Calculated properties

Task: estimate the GGA-PBEsol result for zinc-blende cadmium oxide.
Answer: mean lattice thermal conductivity at 300 K 15.67 W/(m K) and mean lattice thermal conductivity at 300 K with a single isotope of each element 16.28 W/(m K)

Task: estimate the PET-OMAD-S (machine-learned potential) result for MgPb2S2Se (I4/mmm) (at 4 GPa).
Answer: mean lattice thermal conductivity at 300 K 3.405 W/(m K), lattice thermal conductivity across the c axis at 300 K 3.754 W/(m K), lattice thermal conductivity along the c axis at 300 K 2.707 W/(m K) and mean lattice thermal conductivity at 300 K with a single isotope of each element 3.415 W/(m K)

Task: estimate the PET-OMat-S (machine-learned potential) result for tetragonal Al6 As5 P1 (P$\bar{4}$m2) (at 3 gigapascals).
Answer: mean lattice thermal conductivity at 300 K 46.23 W/(m K), lattice thermal conductivity across the c axis at 300 K 50.44 W/(m K), lattice thermal conductivity along the c axis at 300 K 37.80 W/(m K) and mean lattice thermal conductivity at 300 K with a single isotope of each element 46.23 W/(m K)

Q: What does GGA-PBEsol give for GaAl4P4Sb (R3m) (remark: doubtful: two programs disagree under PBEsol)?
A: The mean lattice thermal conductivity at 300 K is 22.15 W/(m K), the lattice thermal conductivity across the c axis at 300 K is 28.52 W/(m K), the lattice thermal conductivity along the c axis at 300 K is 9.418 W/(m K) and the mean lattice thermal conductivity at 300 K with a single isotope of each element is 22.43 W/(m K).

Task: estimate the PET-OMat-S (machine-learned potential) result for tetragonal Al3 As1 P2 (I$\bar{4}$m2) (biaxial ε$_∥$ = +1%, (110) plane).
Answer: mean lattice thermal conductivity at 300 K 42.35 W/(m K), lattice thermal conductivity across the c axis at 300 K 48.20 W/(m K), lattice thermal conductivity along the c axis at 300 K 30.64 W/(m K) and mean lattice thermal conductivity at 300 K with a single isotope of each element 42.35 W/(m K)

As measured, unstrained CdSe (P63mc) has a thermal conductivity of 9 W/(m K) (295 K). As measured, unstrained CdSe (hexagonal, P63mc) has a thermal conductivity of 6.9 W/(m K) (single crystal, along c). As measured, unstrained CdSe (hexagonal, point group 6mm, P63mc) has a thermal conductivity of 6.2 W/(m K) (single crystal, in the basal plane, 293 K).
Task: estimate the PET-OMat-S (machine-learned potential) result for zinc-blende CdSe (F-43m) (-1.6% uniaxial strain along [111]).
Answer: mean lattice thermal conductivity at 300 K 9.545 W/(m K), lattice thermal conductivity across the c axis at 300 K 9.675 W/(m K), lattice thermal conductivity along the c axis at 300 K 9.285 W/(m K) and mean lattice thermal conductivity at 300 K with a single isotope of each element 9.831 W/(m K)

Task: estimate the r²SCAN result for cubic K1 Li3 S4 Ti1 (P$\bar{4}$3m).
Answer: mean lattice thermal conductivity at 300 K 2.172 W/(m K) and mean lattice thermal conductivity at 300 K with a single isotope of each element 2.168 W/(m K)

In the lab, unstrained Ca1 Mg2 Sb2 (P-3m1) shows a thermal conductivity of 4.55 W/(m K) (polycrystal, 295 K, laser flash).
Task: estimate the PET-OMat-S (machine-learned potential) result for trigonal Ca1 Mg2 Sb2 (P$\bar{3}$m1) ([11$\bar{2}$0] axis strained uniaxially by +0.5%).
Answer: mean lattice thermal conductivity at 300 K 4.295 W/(m K), lattice thermal conductivity across the c axis at 300 K 4.375 W/(m K), lattice thermal conductivity along the c axis at 300 K 4.136 W/(m K) and mean lattice thermal conductivity at 300 K with a single isotope of each element 4.336 W/(m K)